[DFT (r2SCAN)] Ge2 Sn1 (11-20) surface (space group P-3m1, #164), 8.4 Å film with H-terminated surfaces (remark: doubtful: it includes the strain energy of another functional's geometry): surface energy relative to the bulk and H2 molecules = 0.362 J/m²
[SevenNet-0 (machine-learned potential)] As1 Ga3 In3 P2 Sb3 (space group Pm, #6): volume = 29 Å³ per atom
[HSE06@PBE] N2 Si1 Zn1 (11-20) surface (space group P3m1, #156), 4.6-Å-thick slab: electron affinity = 4.0 eV
[DFT (PBEsol)] ordered Ge0.75Si0.25 (11-20) surface (space group P3m1, #156), 9.9 Å film with H-terminated surfaces: surface energy relative to the bulk and H2 molecules = 0.318 J/m²
[vdW-DF-cx] Ga1 S1 (space group R-3m, #166), As-on-S substitution, +2.4% biaxial strain in the (0001) plane, 1/32 doping (remark: doubtful: it includes the strain energy of another functional's geometry): substitution energy = 1.8 eV
[PET-OMat-S (machine-learned potential)] zincblende ScN (space group F-43m, #216), neutral Sc vacancy defect, 32-atom simulation cell, N-rich chemical potentials: formation energy = 5.9 eV
[DFT (PBEsol)] Li2 O5 Si2 (space group Ccc2, #37), neutral Si interstitial, cell size N_atoms = 36: largest shift of a host atom = 1.034 Å
[PET-MAD-S 1.6 (machine-learned potential)] Ta2NbSi6 (space group C222): lowest optical phonon at the zone centre (negative if imaginary) = 128.6 cm⁻¹
[DFT (PBEsol)] 4H-ZnS, neutral S vacancy defect (site 1 of 2), cell size N_atoms = 32: mean outward shift of the defect site's first shell of neighbours = -0.218 Å, largest shift of a host atom = 0.552 Å
[DFT (PBE)] BN, sheet: electron affinity = 1.1 eV
[DFT (PBE)] tetragonal PbTiO3: volume = 14 Å³ per atom [experiment: volume = 12.68 Å³/atom (298 K, diffraction)]
[DFT (PBE)] rock-salt YBi (space group Fm-3m), (001) surface, 15.8 Å film: surface energy = 0.5 J/m²
[PBE+D3(BJ)] AlCu (space group R-3m): density of states within about 0.4 eV of the Fermi level = 0.331 states/eV per atom
[DFT (PBE)] Ca1 Mn5 S6 (space group C2/m, #12) (remark: not the ground state): lattice constant a = 12.27 Å, lattice constant b = 3.708 Å, lattice constant c = 10.58 Å, density = 3.873 g/cm³, mean distance to the nearest neighbour = 2.571 Å, β of the conventional cell = 115.3 °
[DFT (PBE)] Au3 Be4 Cd1 (space group R3, #146), Zn-on-Be substitution (13-fold site), doped with 12.5% zinc: density of states within about 0.4 eV of the Fermi level = 0.217 states/eV per atom
[DFT (PBEsol)] beta-tin Si, neutral Si interstitial, cell size N_atoms = 32: largest shift of a host atom = 0.556 Å